Calculated properties

Formula; Space group; Case; Functional; Remark; Result; lab value
In6Se7; P2_1/m; -; PBE; doubtful: it includes the strain energy of another functional's geometry; energy of formation -0.48 eV/atom; -
Nb2TiVS8; Cm; -; HSE06; -; computed band gap 0.00 eV; -
Mg2CdPAs; P3m1; +2.4% biaxial strain in the (0001) plane; PBE; -; "energy relative to the unstrained cell 8.802 meV/atom; mean in-plane stress, positive in tension 2.753 GPa"; -
GeSi3; R-3m; -; LDA; -; "density of states within about 0.2 eV of the Fermi level 0.440 states/eV per atom; mean Fermi velocity 8.215 10⁵ m/s"; -
Cr2NbMoN4; P3m1; +1.5% biaxial strain in the (0001) plane; vdW-DF-C09; -; density of states within about 0.2 eV of the Fermi level 0.503 states/eV per atom; -
In4AlP5; Imm2; at 4 GPa; MACE-MPA-0 (machine-learned potential); -; volume 24.2 Å³/atom; -
α-ferrous sulfate; Cmcm; no spin; revPBE; doubtful: it includes the strain energy of another functional's geometry; energy relative to the ferromagnetic start 1806 meV per Fe atom; -
GeBi2Te4; I-4m2; -; PBE; -; volume 34.0 Å³/atom; GeBi2Te4 (R-3m): volume = 29.61 Å³/atom (diffraction)